Crystal  Symmetry  System  Theory  Remark  Volume per atom [Å3/atom]  experimental value
Sr2TiNbO6  P4/mmm, #123  -  DFT (PBE)  -  12.8  -
CaSrTi2O6  Amm2, #38  -  rigid-ion Morse (force field)  doubtful  11.7  -
W2O3S3  Cmm2, #35  -0.5% [010] uniaxial strain  PBE+D3(BJ)  -  22.6  -
In2AlAs3  I-4m2  -2% uniaxial strain along [110]  MACE-MPA-0 (machine-learned potential)  -  27.3  -
cobalt metal (Co)  Fm-3m, #225  -  DFT (LDA)  -  10.0  volume 11.13 Å³/atom (diffraction)
zinc tin trioxide (ZnSnO3)  R3c, #161  -1.2% isotropic strain within the (0001) plane  rev-vdW-DF2  -  11.6  -
CuBS2  I-42d, #122  -2.4% isotropic strain within the (001) plane  PET-OMAD-S (machine-learned potential)  -  13.4  -
ordered InAs0.5Sb0.5  P-4m2, #115  -1.5% isotropic strain within the (100) plane  DFT (PBE)  -  32.4  -
HfTiGeSi3  C2  -  DFT (PBEsol)  -  15.2  -
ordered HgSe0.8Te0.2  I-4m2, #119  -1% [001] uniaxial strain  MACE-MPA-0 (machine-learned potential)  -  32.2  -
Cr3Mn7Al16  R3m, #160  -  DFT (PBE)  -  13.9  -
alpha-zirconium  -  at 8 GPa  DFT (PBEsol)  -  20.9  Zr (P63/mmc) at ambient pressure: volume 23.28 Å³/atom (diffraction)